DFT results

We ran SevenNet-0 (machine-learned potential) on a two-dimensional crystal of B<sub>2</sub>NP (lattice parameters set to B<sub>2</sub>NAs values) (remark: without LO-TO splitting) and found that its highest zone-center phonon is 1082 cm-1.
When CdZn<sub>5</sub>Se<sub>4</sub>Te<sub>2</sub> [#157] is calculated with HSE06 hybrid DFT, the lattice constant a is 7.236 Å, the lattice constant c is 6.864 Å, the density is 5.390 g/cm³, the mean distance to the nearest neighbour is 2.516 Å, the shortest distance from Se to its first shell of neighbours is 2.462 Å and the longest distance from Se to its first shell of neighbours is 2.677 Å.
When WCoCu<sub>4</sub> [#216] is calculated with HSE06 hybrid DFT, the formation energy is 0.4 eV/atom.
We ran SCAN+rVV10 on WMo<sub>2</sub>Se<sub>4</sub>Te<sub>2</sub> [#187] and found that its volume is 23 Å³/atom.
We ran DFT (PBEsol) on NiIrPt [#74] (at 4.5 GPa) and found that its lattice constant a is 5.157 Å, its lattice constant b is 4.649 Å, its lattice constant c is 6.687 Å, its density is 18.48 g/cm³, its mean distance to the nearest neighbour is 2.495 Å and its mean distance from the Ir site to its 6 nearest neighbours is 2.466 Å.
We ran HSE06 hybrid DFT on LiZrCoSi [#131] and found that its magnetic moment is 0.2 μB/atom.
We ran revTPSS on Cs<sub>2</sub>SnCl<sub>4</sub>I<sub>2</sub> [#139] and found that its volume is 38 Å³/atom.
We ran PET-OMat-S (machine-learned potential) on Ba<sub>2</sub>CuAs<sub>2</sub> [#36] (remark: without LO-TO splitting) and found that its highest zone-center phonon is 207 cm-1.
When FePdAs [#129] (lattice parameters set to FePdP values) is calculated with r2SCAN-L, the reflectance at 589 nm is 48.58 %, the refractive index at 589 nm is 3.172, the extinction coefficient at 589 nm is 2.696, the refractive index at 193 nm is 1.944 and the extinction coefficient at 193 nm is 1.787.
When C<sub>10</sub>H<sub>12</sub>Br<sub>2</sub>CuN<sub>4</sub>O<sub>2</sub> [#2] is calculated with BEEF-vdW (remark: doubtful: it relaxed to a cell whose proportions differ from the given one's by over 8%), the volume is 12 Å³/atom. In the lab, it shows a volume of 10.84 Å³/atom (123 K, diffraction).
When lead orthostannate [#139] (lattice parameters set to Ba<sub>2</sub>SnO<sub>4</sub> values) is calculated with HSE06 hybrid DFT, the mean distance to the nearest neighbour is 2.222 Å and the mean distance from the Pb site to its 9 nearest neighbours is 2.864 Å.
When Fe<sub>3</sub>MnSi<sub>4</sub> [#146] is calculated with HSE06 hybrid DFT, the theoretical band gap is 0.0 eV.
We ran r2SCAN meta-GGA on Nb<sub>5</sub>Ir<sub>4</sub>Pd [#123] (-2% axial strain in the [001] direction) and found that its density of states within about 0.2 eV of the Fermi level is 0.780 states/eV per atom, its energy relative to the unstrained cell is 7.231 meV/atom and its uniaxial stress, positive in tension is -6.975 GPa.
When carbon diselenide [#205] is calculated with rev-vdW-DF2, the volume is 29 Å³/atom.
We ran r2SCAN+D3(BJ) on Ti<sub>4</sub>S<sub>5</sub>Se<sub>2</sub>Te [#156] (lattice parameters set to Mo<sub>4</sub>S<sub>5</sub>Se<sub>2</sub>Te values) and found that its density of states within about 0.4 eV of the Fermi level is 0.458 states/eV per atom, its spin polarisation near the Fermi level is 14.64 % and its largest spin moment on one atom is 0.495 μB.
When ZnCdHg<sub>3</sub>S<sub>2</sub>Te<sub>3</sub> [#6] (ε<sub>biax</sub> = +0.5% in the (001) plane) is calculated with MACE-MPA-0 (machine-learned potential), the energy relative to the unstrained cell is 0.369 meV/atom and the mean in-plane stress, positive in tension is 0.375 GPa.
When Mn<sub>2</sub>PdAl<sub>3</sub> [#123] (FM spin arrangement) is calculated with MS-PBEl, the density of states within about 0.4 eV of the Fermi level is 0.419 states/eV per atom, the spin polarisation near the Fermi level is -36.65 % and the largest spin moment on one atom is 2.366 μB.
When calcium dihydride [#225] (ε<sub>biax</sub> = -1% in the (001) plane) is calculated with HSE06 hybrid DFT, the theoretical band gap is 1.0 eV.
We ran Tersoff (force field) on CSi<sub>5</sub> [#21] (ε<sub>biax</sub> = +4.5% in the (010) plane) and found that its energy relative to the unstrained cell is 39.41 meV/atom and its mean in-plane stress, positive in tension is 8.451 GPa.
We ran r2SCAN+rVV10 on Mn2GeI6 [P-31m] and found that its bulk modulus is 19 GPa.
We ran DFT-LDA on CdIn<sub>2</sub>HfO<sub>6</sub> [#187] and found that its formation energy is -2.1 eV/atom.
We ran WC on Li<sub>3</sub>MgRu<sub>4</sub>Zn<sub>4</sub> [#8] (remark: doubtful: it includes the strain energy of another functional's geometry) and found that its formation energy is 0.1 eV/atom.
We ran MACE-MPA-0 (machine-learned potential) on Mg<sub>2</sub>CdCu<sub>4</sub>O<sub>7</sub> [#160] and found that its lowest optical phonon at the zone centre (negative if imaginary) is 27.48 cm⁻¹.
We ran MACE-MPA-0 (machine-learned potential) on CoInRu4 [Pm] and found that its formation energy is 0.2 eV/atom.
We ran DFT (PBEsol) on NaMgSb [#129] (-1% axial strain in the [110] direction) (remark: without LO-TO splitting) and found that its highest zone-center phonon is 281 cm-1.
When RbKMg<sub>2</sub>BiSb [#38] is calculated with B1WC (remark: doubtful: it includes the strain energy of another functional's geometry), the energy relative to the Imm2 order is 0.201 meV/atom.
When Pb<sub>4</sub>GeSe<sub>2</sub>Te<sub>3</sub> [#107] is calculated with DFT (PBEsol), the volume is 30 Å³/atom.
When LiRa<sub>2</sub>ReO<sub>6</sub> [#225] is calculated with revTPSS, the theoretical band gap is 1.9 eV.
We ran r2SCAN meta-GGA on PdIn<sub>5</sub> [#123] (+0.75% axial strain in the [110] direction) and found that its mean transverse strain is -0.276 %.
We ran PBEsol+DMFT on Y<sub>3</sub>Cr<sub>5</sub>O<sub>12</sub> [#230] and found that its largest lasting moment of a d shell in the paramagnet is 2.909 μB and its largest instantaneous moment of a d shell is 3.043 μB.
When chalcopyrite magnesium silicon arsenide [#122] is calculated with CAM-B3LYP, the theoretical smallest direct gap is 4.470 eV and the median energy of the optical transitions is 7.663 eV. In experiments on it, the optical gap is 1.83 eV (at an unstated temperature).
We ran PET-OMat-S (machine-learned potential) on GeBi<sub>2</sub>Se<sub>4</sub> [#166] (ε<sub>biax</sub> = -0.8% in the (0001) plane) and found that its energy relative to the unstrained cell is 0.572 meV/atom and its mean in-plane stress, positive in tension is -0.439 GPa.